First-principles data

Task: estimate the GLLB-SC result for CdB2O4 (space group I4/m) (-1.2% uniaxial strain along [001]).
Answer: direction-averaged hole mass m_h (harmonic mean) 1.569 m_e

Task: estimate the PBEsol+DMFT result for Co5MnSb (space group P4/mmm, no. 123).
Answer: largest long-lived d-shell local moment in the paramagnetic state 0.981 μB, highest instantaneous on-site magnetic moment of the d electrons 2.271 μB and mass enhancement m*/m 1.765

Q: What does r2SCAN+rVV10 give for C6H4F8N2O6 (space group P-1, no. 2) (external pressure of 1 GPa)?
A: The theoretical lowest direct bandgap is 4.754 eV.

Task: estimate the PET-OMAD-S (machine-learned potential) result for Zn2GeTe4 (space group I-42m).
Answer: enthalpy of formation -0.21 eV atom⁻¹

Q: What does HSE give for HgMg3Se4 (space group Pmm2, no. 25) (keeping the Cd3HgSe4 lattice)?
A: The effective mass of electrons is 0.18 m_e.

Task: estimate the optB88-vdW result for AuCuSb (space group F-43m, no. 216).
Answer: enthalpy of formation 0.20 eV atom⁻¹

Task: estimate the r2SCAN+rVV10 result for SrCaLa2CoTe2O12 (space group R3).
Answer: largest atomic spin magnetic moment 2.624 μB

Q: What does SevenNet-l3i5 (machine-learned potential) give for CdPbRb2 (space group Cmcm, no. 63)?
A: The enthalpy of formation is -0.17 eV atom⁻¹.

Q: What does rev-vdW-DF2 give for Re2Se5Ta2Te3 (space group P3m1, no. 156)?
A: The mass per unit volume is 9.111 g/cm^3, the mean nearest-neighbour distance is 2.627 Å, the length of lattice vector a is 3.499 Å, the unit-cell parameter c is 25.98 Å and the Ta-site bond length averaged over the 6 nearest neighbours is 2.653 Å.

Task: estimate the GGA-PBEsol result for CaCuSe4Zn2 (space group I-42m, no. 121) (uniaxially strained by +1.2% along [110]).
Answer: ΔE vs. the undeformed cell 0.228 meV per atom and uniaxial stress (tension positive) 0.211 GPa

Task: estimate the HSE result for AlLaS3 (space group R-3c, no. 167) (uniaxially strained by -3% along [1-100]).
Answer: volume 20.3 Å³ per atom

Q: What does HSE12 give for GaMn2Nb (space group Fm-3m, no. 225) (in the ferromagnetic phase)?
A: The mean density of states in a window of roughly ±0.4 eV centred on E_F is 0.281 states/eV per atom, the spin polarization P close to the Fermi level is -31.50 % and the largest atomic spin magnetic moment is 4.128 μB.

Q: What does GGA-PBEsol give for MnPt (space group P4/mmm, no. 123) ((100) in-plane biaxial strain of +3%)?
A: The unit-cell parameter c is 3.808 Å, the mass per unit volume is 14.27 g/cm^3, the mean nearest-neighbour distance is 2.704 Å, the minimum first-shell distance around Mn is 2.704 Å, the distance from Mn to its farthest first-shell neighbor is 2.824 Å and the lattice strain perpendicular to the (100) planes is -1.364 %.
When unstrained MnPt (P4/mmm) is measured, c = 3.67 Å (powder).

Task: estimate the GGA-PBEsol result for Ni4W3 (space group I4/mmm, no. 139).
Answer: mean density of states in a window of roughly ±0.2 eV centred on E_F 0.935 states/eV per atom

Task: estimate the GGA-PBEsol result for Au2GaPb2 (space group Cmc21).
Answer: mass per unit volume 11.72 g/cm^3, mean nearest-neighbour distance 2.712 Å, length of lattice vector a 4.335 Å, b 13.68 Å, unit-cell parameter c 8.394 Å and average distance from the Pb site to the atoms in its nearest-neighbour shell 3.036 Å

Q: What does evGW0@r2SCAN give for CdGeRb2Se4 (space group I-4, no. 82) (keeping the K2CdGeSe4 lattice)?
A: The E_onset (α = 10 μm⁻¹) is 3.966 eV, the R at 589 nm is 14.65 %, the optical constant n at 589 nm is 2.241, the extinction coefficient κ (λ = 589 nm) is 0.000, the optical constant n at 193 nm is 2.217 and the extinction coefficient κ (λ = 193 nm) is 1.345.